Computed values

## CuSbC2O6 (R-3)
PBE+D3(BJ) results
calculated E_g (direct): 1.059 eV

## Ga7P4As3 (Cm)
revPBE results
hole effective mass (harmonic mean over directions): 0.173 m₀

## Ba3Cd2As4 (C2/m)
PBE results
lattice constant a: 17.29 angstrom
lattice parameter b: 4.654 angstrom
lattice constant c: 7.414 angstrom
mass per unit volume: 5.625 g/cm3
average nearest-neighbor distance: 2.926 angstrom
cell angle beta (conventional cell): 112.0 degrees
experiment: a = 17.089, b = 4.608, c = 7.304 Å (single crystal, 296 K, single-crystal X-ray diffraction, on the paper's own axes)

## ScPb2TaO6 (P4/mmm)
PBE results
remark: without LO-TO splitting
maximum zone-center phonon frequency (no LO-TO splitting): 732 1/cm
experiment: ScPb2TaO6 (Fm-3m): highest zone-centre phonon 823 cm⁻¹ (single crystal, Raman scattering)